Calculated properties

formula, symmetry, system, observed, method, remark, result
chalcopyrite silver gallium telluride, -, "Y on the Ag site (Y_Ag), 1/8 substitution", -, r2SCAN, -, "unit-cell parameter a 6.401 Å; unit-cell edge length c 12.40 Å; doped-site bond distance d_avg, averaged over the 4 nearest neighbours 2.942 Å; relative change in volume per atom 3.581 %"
Fe6Co2PdNi3, P2/m, "Cu on the Co site (Cu_Co), 1/4 substitution", -, PBEsol, -, "unit-cell parameter a 5.041 Å; cell length b 3.540 Å; unit-cell edge length c 7.961 Å; doped-site bond distance d_avg, averaged over the 12 nearest neighbours 2.539 Å; relative change in volume per atom 0.311 %"
Sr2Cu2CoO2S2, I4/mmm, "Ni on the Cu site (Ni_Cu), 1/8 substitution", -, PBEsol, -, "unit-cell parameter a 3.807 Å; unit-cell edge length c 18.48 Å; doped-site bond distance d_avg, averaged over the 4 nearest neighbours 2.320 Å; relative change in volume per atom -0.407 %"
Ga6P3AsSb2, P3m1, "Se substituting for Sb (site 2 of 2), 1 in 6", -, r2SCAN, -, "unit-cell parameter a 4.041 Å; unit-cell edge length c 19.80 Å; doped-site bond distance d_avg, averaged over the 4 nearest neighbours 2.552 Å; relative change in volume per atom -0.474 %"
BaNiSnGe2, I4mm, "Pt on the Ni site (Pt_Ni), 1/5 substitution", -, r2SCAN, -, "unit-cell parameter a 4.642 Å; unit-cell edge length c 10.38 Å; doped-site bond distance d_avg, averaged over the 5 nearest neighbours 2.606 Å; relative change in volume per atom 1.191 %"
MoAl5, P6322, -, "a = 4.912, c = 8.86 Å (diffraction)", r2SCAN, -, unit-cell parameter a 4.874 Å; unit-cell edge length c 8.827 Å
MgNi2In, P4/mmm, "Li on the Mg site (Li_Mg), 1/8 substitution", -, r2SCAN, -, "unit-cell parameter a 4.157 Å; unit-cell edge length c 3.297 Å; doped-site bond distance d_avg, averaged over the 8 nearest neighbours 2.642 Å; relative change in volume per atom -0.879 %"
V2PdAuS4, P-3m1, -, -, r2SCAN, -, unit-cell parameter a 3.176 Å; unit-cell edge length c 15.01 Å
La2Au4GaGe3, C222, -, -, r2SCAN, -, unit-cell parameter a 6.274 Å; cell length b 6.288 Å; unit-cell edge length c 10.62 Å
Fe2Pd5, P-1, "Al on the Fe site (Al_Fe), 1/8 substitution", -, r2SCAN, -, "unit-cell parameter a 4.638 Å; cell length b 6.560 Å; unit-cell edge length c 7.111 Å; doped-site bond distance d_avg, averaged over the 12 nearest neighbours 2.720 Å; relative change in volume per atom 0.154 %"
Ba4O3, R-3m, "K substituting for Ba (3-fold site), 1 in 16", -, r2SCAN, -, "unit-cell parameter a 3.940 Å; unit-cell edge length c 40.99 Å; doped-site bond distance d_avg, averaged over the 3 nearest neighbours 2.841 Å; relative change in volume per atom 0.050 %"
trimanganese silicide, Pmmn, -, Mn3Si (high temperature form): density 6.6 g/cm³ (pycnometry), PBEsol, doubtful, unit-cell parameter a 4.081 Å; cell length b 5.031 Å; unit-cell edge length c 4.242 Å; density ρ 7.354 g/cm3; ⟨dNN⟩ 2.420 Å; minimum interatomic distance 2.412 Å
ZrV2SnSe8, P2/m, -, -, rVV10, -, unit-cell parameter a 6.553 Å; cell length b 3.646 Å; unit-cell edge length c 12.06 Å
RhPt2Bi4, C2/m, -, -, r2SCAN, -, unit-cell parameter a 13.28 Å; cell length b 4.184 Å; unit-cell edge length c 7.108 Å
ordered In0.875Al0.125Sb, P1, -, -, r2SCAN, -, unit-cell parameter a 4.611 Å; cell length b 10.27 Å; unit-cell edge length c 12.17 Å
AlB2-type magnesium diboride, P6/mmm, "Lu on the Mg site (Lu_Mg), 1/24 substitution", -, r2SCAN, -, "unit-cell parameter a 3.075 Å; unit-cell edge length c 3.525 Å; doped-site bond distance d_avg, averaged over the 12 nearest neighbours 2.528 Å; relative change in volume per atom 0.876 %"
rock-salt zirconium nitride, -, "Se on the N site (Se_N), 1/27 substitution", -, r2SCAN, -, "unit-cell parameter a 4.624 Å; doped-site bond distance d_avg, averaged over the 6 nearest neighbours 2.549 Å; relative change in volume per atom 2.484 %"
HfCrN, P4/nmm, "Fe substituting for Cr, 1 in 8", -, r2SCAN, "doubtful: the cells may be in different spin or electronic states, so their differences needn't come from the stated change", unit-cell parameter a 3.140 Å; unit-cell edge length c 7.412 Å; relative change in volume per atom 3.066 %
Cd4SSeTe2, Amm2, -, -, PBEsol, -, unit-cell parameter a 4.411 Å; cell length b 8.824 Å; unit-cell edge length c 12.41 Å; density ρ 5.611 g/cm3; ⟨dNN⟩ 2.639 Å; average distance from Cd to its 4 nearest neighbors 2.700 Å
4H-barium ruthenate, P63/mmc, "Bi on the Ru site (Bi_Ru), 1/8 substitution", -, r2SCAN, -, "unit-cell parameter a 5.766 Å; unit-cell edge length c 9.820 Å; doped-site bond distance d_avg, averaged over the 6 nearest neighbours 2.294 Å; relative change in volume per atom 4.930 %"
MoRuNi, P21/m, -, -, r2SCAN, -, unit-cell parameter a 4.604 Å; cell length b 4.243 Å; unit-cell edge length c 4.634 Å; density ρ 10.74 g/cm3; ⟨dNN⟩ 2.565 Å; angle β between the conventional lattice vectors a and c 119.1 degrees
Ca3Cu2Ni2As4, P-3m1, -, -, r2SCAN, -, unit-cell parameter a 4.035 Å; unit-cell edge length c 14.81 Å
Y3PTe2, -, "slab cut parallel to the (10-10) plane, ca. 11 Å thick, in the ordered crystal's own setting", -, PBEsol, -, unit-cell parameter a 4.127 Å; cell length b 10.57 Å; ⟨dNN⟩ 2.832 Å; distance between the outermost atomic planes 9.855 Å
sodium germanate, Cm, -, -, r2SCAN, -, unit-cell parameter a 6.210 Å; cell length b 10.85 Å; unit-cell edge length c 4.879 Å
WMnRh6, P4/mmm, -, -, r2SCAN, -, unit-cell parameter a 5.413 Å; unit-cell edge length c 3.821 Å; density ρ 12.70 g/cm3; ⟨dNN⟩ 2.686 Å; average distance from W to its 12 nearest neighbors 2.693 Å
LaHfCo10, Pmmm, -, -, r2SCAN, -, unit-cell parameter a 3.950 Å; cell length b 4.822 Å; unit-cell edge length c 8.638 Å
Fe5Si3, I4/mcm, -, -, PBEsol, -, unit-cell parameter a 8.744 Å; unit-cell edge length c 4.549 Å
Ga4AlSb5, F222, -, -, r2SCAN, -, unit-cell parameter a 3.155 Å; cell length b 7.709 Å; unit-cell edge length c 38.60 Å
CaYSe2, P4/mmm, "S on the Se site (S_Se) (next to 4 Ca and 2 Y), dopant: S, 25%", -, r2SCAN, -, "unit-cell parameter a 4.084 Å; unit-cell edge length c 5.755 Å; doped-site bond distance d_avg, averaged over the 6 nearest neighbours 2.862 Å; relative change in volume per atom -2.715 %"
SrNiCu2, R3m, -, -, r2SCAN, -, unit-cell parameter a 4.131 Å; unit-cell edge length c 15.47 Å
GeBi4Se7, P-3m1, -, -, r2SCAN+rVV10, -, unit-cell parameter a 4.117 Å; unit-cell edge length c 22.83 Å
MnRuRhSi, F-43m, -, -, PBEsol, -, unit-cell parameter a 5.878 Å; density ρ 9.387 g/cm3; ⟨dNN⟩ 2.545 Å; average distance from Si to its 8 nearest neighbors 2.545 Å